DFT results

[DFT-r2SCAN] cubic Ge1 Ru1 [Pm-3m, #221]: volume = 14 Å³/atom
[DFT-PBEsol] Hf2ZrNbO8 [Amm2], +0.5% biaxial strain in the (010) plane: volume = 11 Å³/atom
[DFT-PBEsol] trigonal Al3 As2 P1 [P3m1, #156], (0001) biaxial strain, ε = -2.4%: strain energy per atom = 14.01 meV/atom, half-trace of the in-plane stress tensor (compression negative) = -4.309 GPa
[PBE0@PBE] rhombohedral Cd1 O6 Sn2 Zn1 [R3, #146], biaxially strained by +1% in the (0001) plane, cell otherwise fixed: computed direct gap E_g,dir = 3.322 eV
[DFT-PBE] SnPtS2Se2 [C2/m]: N(E) within ~0.2 eV of E_F = 0.054 states/eV per atom
[PET-OMat-S (machine-learned potential)] rhombohedral Bi1 Li1 S2 [R-3m, #166]: formation enthalpy = -0.7 eV atom⁻¹
[DFT-PBE] C15 CaPd2: unit-cell edge length a = 7.741 Å, calculated density = 7.245 g/cm^3, mean distance to the closest neighbouring atom = 2.894 Å, shortest Ca–X distance (X in the first shell) = 3.209 Å, largest Ca–ligand distance in the first coordination shell = 3.352 Å [observed: a = 7.652 Å (powder X-ray diffraction)]
[DFT-PBEsol] tetragonal Cu1 Se8 Tl5 [P-42m, #111]: calculated density = 7.200 g/cm^3, mean distance to the closest neighbouring atom = 2.571 Å, unit-cell edge length a = 5.863 Å, c-axis length = 11.52 Å, average Tl-site bond length (4 nearest neighbors) = 2.690 Å
[PW91] CdMnCl4, sheet, +3.6% biaxial strain in its plane: electron affinity χ = 4.6 eV
[GFN1-xTB (tight binding)] trigonal C1 Si3 [P3m1, #156]: C44 = 50.80 GPa
[DFT (LDA)] orthorhombic tantalum(V) oxide [Pmmn, #59] (remark: doubtful): computed direct gap E_g,dir = 2.664 eV [observed: Ta2O5 (Amm2): band gap 4.0 eV (powder, diffuse reflectance)]
[DFT-HSE06] hafnium dioxide, 2D sheet: computed bandgap energy = 6.7 eV
[DFT-r2SCAN] Ga6AlSb7 [Imm2], at 1.5 GPa: hole effective mass m_h* harmonically averaged over directions = 0.095 mₑ
[DFT-r2SCAN] SnGa4Se7 [Pc], +1% uniaxial strain along [001], other dimensions held: electron effective mass = 0.29 mₑ
[DFT-r2SCAN] SrAl2ZrO6 [R32] (remark: without LO-TO splitting): highest phonon wavenumber at q = 0 (without LO–TO splitting) = 797 cm⁻¹
[PW91] L12 AuCu3 [Pm-3m, #221], with the lattice vectors of PdCu3: ν_VRH = 0.370, isotropic aggregate V_P = 4.819 km s⁻¹, isotropic aggregate V_S = 2.189 km s⁻¹, Debye temperature derived from elastic moduli = 314.6 K [observed: unstrained AuCu3 (Pm-3m): Debye temperature 285 K (calorimetric, ordered)]
[PBEsol+D3(BJ)] KLaSn2O6 [P4/mmm], +0.5% biaxial strain in the (110) plane: computed direct gap E_g,dir = 2.262 eV
[DFT-r2SCAN] trigonal Ge5 Pb2 Si5 [P3m1, #156]: unit-cell edge length a = 4.088 Å, c-axis length = 20.10 Å, calculated density = 5.239 g/cm^3, mean distance to the closest neighbouring atom = 2.433 Å, shortest Si–X distance (X in the first shell) = 2.390 Å, largest Si–ligand distance in the first coordination shell = 2.582 Å
[MACE-MPA-0 (machine-learned potential)] fluorite-type barium dichloride: volume = 34 Å³/atom [observed: volume 32.95 Å³/atom (diffraction)]
[DFT-PBE] Ga2 S1 Se1, 2D sheet, both in-plane lattice constants changed by +2%: computed bandgap energy = 1.6 eV
[DFT-PBEsol] Sc3InN4 [R-3m], -2% biaxial strain in the (0001) plane: volume = 11 Å³/atom
[HSE06@PBE] trigonal Hf2 S1 Se3 [P-3m1, #164], P-3m1 site ordering, fraction of unlike pairs = 25%: computed bandgap energy = 1.0 eV [observed: Hf2 S1 Se3 (alloy, P-3m1): band gap 1.35 eV (300 K, optical absorption edge)]
[DFT (LDA)] rhombohedral C5 Ge1 Sn6 [R3, #146]: computed bandgap energy = 0.2 eV
[DFT-PBEsol] orthorhombic Ge1 Hf2 O8 Si1 [Pmmm, #47]: calculated density = 7.583 g/cm^3, mean distance to the closest neighbouring atom = 1.916 Å, unit-cell edge length a = 3.005 Å, lattice constant b = 6.469 Å, c-axis length = 6.599 Å, average Hf-site bond length (6 nearest neighbors) = 2.027 Å
[PW91] GeHf3O8 [C2] (remark: doubtful): hole effective mass m_h* harmonically averaged over directions = 1.861 mₑ
[DFT-PBE] LaIr2Si2 [P4/nmm], +2% uniaxial strain along [001]: strain energy per atom = 3.489 meV/atom, uniaxial stress σ (positive in tension) = 3.253 GPa
[DFT-PBE] monoclinic Al3 Cu1 [C2/m, #12]: calculated density = 3.957 g/cm^3, mean distance to the closest neighbouring atom = 2.694 Å, unit-cell edge length a = 9.169 Å, lattice constant b = 2.802 Å, c-axis length = 4.810 Å, lattice angle β of the conventional cell = 101.0 °
[rVV10] trigonal Ge1 In3 Sb1 Se7 [P3m1, #156]: volume = 26 Å³/atom
[HSEsol] cubic strontium titanium oxide, with the lattice vectors of BaTiO3: computed direct gap E_g,dir = 3.429 eV [observed: unstrained SrTiO3 (cubic perovskite, Pm-3m): smallest direct gap 3.75 eV]
[optB88-vdW] NbMoSe2Te2 [P-6m2]: volume = 25 Å³/atom
[optB88-vdW] hexagonal Mo1 S2 Te2 W1 [P-6m2, #187], (0001) biaxial strain, ε = +1.5% (remark: without LO-TO splitting): highest phonon wavenumber at q = 0 (without LO–TO splitting) = 391 cm⁻¹
[DFT-PBEsol] As4S3Te3, sheet: IP = 4.8 eV